DFT results

At the r2SCAN+rVV10 level, monoclinic Na8PdBi7Sb2 (space group Pm) shows a volume of 26.8 Å³/atom.
According to r2SCAN+rVV10, hexagonal HfBe2 (space group P6_3/mmc) has a density of 8.38 g/cm³, a cohesive energy of 5.02 eV/atom and a states at Fermi level of 0.216 per eV per atom. Measurements on HfBe2 (P6/mmm) find a density of 8.322 g/cm³ (X-ray density).
According to optB86b-vdW, monoclinic Ta2TcSbS6 (space group C2/m) has a density of 6.40 g/cm³ and an energy above competing phases of -6 meV/atom.
According to r2SCAN, cubic NaPt3O4 (space group Pm-3n) has a net moment of 0.00 μB/atom.
At the r2SCAN+rVV10 level, Cs2KAu3Sb2 (space group R-3m) shows a net moment of 0.00 μB/atom.
At the r2SCAN level, CaAg5P (space group P4/nmm) shows an energy above competing phases of 50 meV/atom and a states at Fermi level of 0.17 per eV per atom.
At the r2SCAN+rVV10, averaged at 300 K level, orthorhombic GeP2S (space group Pmn2_1) shows a mean hole mass of 0.61 mₑ.
At the r2SCAN, of the electrons alone, at long wavelengths level, monoclinic BaZn2(PO4)2 (space group P2_1/c) shows a refractive index of 1.624 and a birefringence of 0.018.
According to Boltzmann equation in PET-MAD, on a structure that the potential relaxed and DFT didn't, orthorhombic Ba3CaBi2Te (space group P2_12_12_1) (temperature: 300) has a mean lattice thermal conductivity at 300 K by the Boltzmann equation in a learned potential of 0.68 W/(m K), a lattice thermal conductivity in its best direction at 300 K by the Boltzmann equation in a learned potential of 0.71 W/(m K), a lattice thermal conductivity in its worst direction at 300 K by the Boltzmann equation in a learned potential of 0.65 W/(m K), a ratio of the best direction's lattice thermal conductivity to the worst's at 300 K by the Boltzmann equation in a learned potential of 1.09, a mean lattice thermal conductivity with one isotope of each element at 300 K by the Boltzmann equation in a learned potential of 0.68 W/(m K) and a mean width of the phonons, as a share of their frequency, at 300 K by the Boltzmann equation in a learned potential of 2.3 %.
At the HSE06 level, K2Hg6S7 (space group P-421m) shows a calculated least direct gap of 1.51 eV. As measured, it has a band gap of 1.51 eV.
According to r2SCAN, Co2P (space group Fm-3m) has an energy of formation of -0.46 eV/atom. As measured, Co2P (Pnma) has a formation enthalpy of -46.9 kcal/mol (298 K).
According to vdW-DF-cx, hexagonal InTaS2 (space group P6_3/mmc) has a density of 7.30 g/cm³ and a states at Fermi level of 0.369 per eV per atom.
According to r2SCAN, CaScFeH6 (space group F-43m) has a highest vibration at Γ, without the longitudinal shift of 1597 cm⁻¹, a lowest optical vibration of 165 cm⁻¹ and a frequency of H in step with its own copies of 1122 cm⁻¹.
According to r2SCAN+rVV10, HgZnVO4(OH) (space group Pnma) has a volume of 11.5 Å³/atom.
According to r2SCAN+rVV10, tetragonal La2MgSi2 (space group P4/mbm) has an energy of formation of -0.73 eV/atom.
According to r2SCAN+rVV10 with independent particles and HSE06's gap, at 589 nm, tetragonal TeBr2Cl2 (space group I-42m) has a birefringence at 589 nm, if that lies below the direct gap of 0.191 and a refractive index at 589 nm, if that lies below the direct gap of 2.36.
At the r2SCAN+rVV10 with independent particles and HSE06's gap, at long wavelengths level, monoclinic IrSi3As3 (space group Cm) (gap: HSE06, wavelength: 589, thickness: 500) shows a long-wave refractive index by independent particles of 3.75 and a long-wave birefringence by independent particles of 0.243.
At the LDA level, orthorhombic HfTc4Ga (space group Cmmm) shows a depth of absorption at 30.4 nm by TDDFT of 9.4 nm, a depth of absorption at 58.4 nm by TDDFT of 7.0 nm, a reflectance at 30.4 nm by TDDFT of 1.62 % and a reflectance at 58.4 nm by TDDFT of 24.8 %.
At the r2SCAN+rVV10 level, triclinic BaZnAlI7 (space group P1) shows a volume of 42.9 Å³/atom.
At the r2SCAN+rVV10 level, Sr(NO3)2 (space group Pa-3) shows a net moment of 0.00 μB/atom.
At the time-dependent r2SCAN level, cristobalite-type boron arsenate shows a main peak of electron energy loss by TDDFT of 25.6 eV.
According to GW (G0W0 from r2SCAN), orthorhombic HfO(ClO2)2 (space group C222_1) has a calculated band gap of 6.04 eV.
At the r2SCAN+rVV10 level, rhombohedral Bi2GeTe4 (space group R-3m) shows a lowest optical vibration of 30 cm⁻¹ and a highest vibration at Γ, with the longitudinal shift of 155 cm⁻¹.
According to r2SCAN+rVV10, rhombohedral RbPb2SbTe (space group R3m) has an energy of formation of -0.47 eV/atom.
At the r2SCAN+rVV10 level, orthorhombic Cs2SiSb2 (space group Ibam) shows a net moment of 0.00 μB/atom.
According to r2SCAN+rVV10, rhombohedral K3Cu3N2 (space group R-3m) has a change of the mean refractive index with pressure of 41.32 10⁻³ per GPa, a largest stress-optic coefficient of 68.2 per TPa, a largest acousto-optic figure of merit for longitudinal sound of 149.93 10⁻¹⁵ s³/kg and a largest Brillouin figure n⁷p²/ρv of 1193.1 10⁻⁹ m² s/kg.
At the r2SCAN+rVV10 level, rhombohedral RbGeI3 (space group R3m) shows a volume of 41.2 Å³/atom. Experiment gives RbGeI3 (Pm-3m) a volume of 43.07 Å³/atom (diffraction).
According to r2SCAN+rVV10, cubic LiTlTe (space group F-43m) (remark: without LO-TO splitting) has a top optical phonon of 229 cm-1.
At the PBEsol level, ScSn (space group I41/amd) shows a phonon-limited resistivity at 300 K along the best direction of 19.49 μΩ cm, a ratio of the highest to the lowest resistivity by direction of 1.36, a phonon-limited resistivity at 77 K by Ziman's formula of 3.26 μΩ cm, a rise of the phonon-limited resistivity with temperature at 300 K of 0.365 % per K, a Drude lifetime of the electrons at 300 K of 24.4 fs and a plasma energy in PBEsol of 3.07 eV.
According to r2SCAN, hexagonal Nb2AuC (space group P6_3/mmc) has an energy of formation of -0.47 eV/atom.
According to r2SCAN, cubic ZrOsH6 (space group F-43m) has a density of 7.01 g/cm³ and a cohesive energy of 3.82 eV/atom.
At the r2SCAN level, cubic Th4SbTe3 (space group Im-3m) shows a net moment of 0.00 μB/atom.